First-principles data

## gallium antimonide-I
r²SCAN results
bulk modulus: 54 GPa
lab value: bulk modulus 56.43 GPa

## Zn6SeS2Te3 (space group P31m, #157)
GGA-PBE results
volume: 25 Å³ per atom

## strontium stannate (space group R-3, #148)
GGA-PBEsol results
lowest optical phonon at the zone centre (negative if imaginary): 131.1 cm⁻¹
mean electronic relative permittivity: 3.863
long-wavelength refractive index (mean over directions): 1.966
birefringence (extraordinary less ordinary index): -0.093

## B2 FeCo
DFT-LDA results
volume: 11 Å³ per atom
lab value: volume 11.66 Å³/atom (diffraction)

## calcium hafnate (space group Pm-3m, #221), cell parameters taken from SrHfO3
GGA-PBE results
remark: without LO-TO splitting
highest zone-center phonon: 573 cm⁻¹

## Sc4In3N7 (space group C2/m, #12), +2% axial strain in the [010] direction
r²SCAN results
volume: 12 Å³ per atom

## In2Ga2SSe3 (space group P3m1, #156)
MACE-MPA-0+D3(BJ) (machine-learned potential) results
elastic constant C44: 7.87 GPa
Poisson's ratio (Hill average): 0.232

## Al2PCl2Br (space group P2/m, #10)
PBE+D3(BJ) results
remark: without LO-TO splitting
highest zone-center phonon: 539 cm⁻¹

## tetragonal ZnV2O4
MACE-MPA-0 (machine-learned potential) results
volume: 11 Å³ per atom
lab value: ZnV2O4 (Fd-3m): volume 10.62 Å³/atom (diffraction)

## Cs2TiCl3Br3 (space group R3m, #160)
GGA-PBEsol results
lattice constant a: 7.395 Å
lattice constant c: 18.02 Å
density: 3.852 g/cm³
mean distance to the nearest neighbour: 2.693 Å
shortest distance from Br to its first shell of neighbours: 2.522 Å
longest distance from Br to its first shell of neighbours: 2.522 Å

## HfPtSe4 (space group P2/m, #10)
rSCAN results
remark: doubtful: the gap is so narrow that the bands may be inverted
hole mass (harmonic mean over directions): 0.322 m_e

## lepidocrocite (HFeO2) (space group Cmcm, #63), pressure: 10 GPa
DFT-LDA results
remark: not the ground state
density of states within about 0.2 eV of the Fermi level: 0.672 states/eV per atom
spin polarisation near the Fermi level: -31.15 %
largest spin moment on one atom: 3.728 μB
lab value: HFeO2 (α (goethite), Pnma) at ambient pressure: ordered moment 4 μB (for Fe)

## YInN2 (space group C2/m, #12)
GGA-PBE results
mean distance from the Y site to its 6 nearest neighbours: 2.413 Å

## ZrMoCN (space group P3m1, #156)
GGA-PBE results
remark: without LO-TO splitting
highest zone-center phonon: 607 cm⁻¹

## PtAu (space group P4/mmm)
GGA-PBEsol results
density of states within about 0.2 eV of the Fermi level: 0.827 states/eV per atom
mean Fermi velocity: 4.871 10⁵ m/s

## Hf2PtNiGe2 (space group P-4m2, #115), (001)-plane biaxial strain: +1%
GGA-PBE results
remark: without LO-TO splitting
highest zone-center phonon: 226 cm⁻¹

## PtNiSi2 (space group Pmc21, #26)
PET-OMAD-S (machine-learned potential) results
lowest optical phonon at the zone centre (negative if imaginary): 74.52 cm⁻¹

## TlVCGe (space group R3m)
GGA-PBEsol results
remark: doubtful
electron effective mass: 0.90 electron masses

## PdPt5GeSi5 (space group Pm, #6)
r²SCAN results
density of states within about 0.4 eV of the Fermi level: 0.173 states/eV per atom

## V3PdCu3Mg (space group P4mm, #99), (001)-plane biaxial strain: +1.2%
GGA-PBEsol results
remark: doubtful: the average over energy may be far from the value at the Fermi level itself, and can even change the other way
density of states within about 0.2 eV of the Fermi level: 0.601 states/eV per atom

## NaGa4 (space group I4/mmm)
PBE+D3(BJ) results
density of states within about 0.2 eV of the Fermi level: 0.212 states/eV per atom

## 1H-CaAlSi (space group P-6m2), +1.5% biaxial strain in the (0001) plane
r²SCAN results
lowest optical phonon at the zone centre (negative if imaginary): 124.0 cm⁻¹

## Rb2DyCuCl6 (space group Fm-3m, #225)
HSE results
largest spin moment on one atom: 4.905 μB

## Ni (space group Fm-3m)
GGA-PBEsol results
volume: 10 Å³ per atom
lab value: volume 10.94 Å³/atom (diffraction)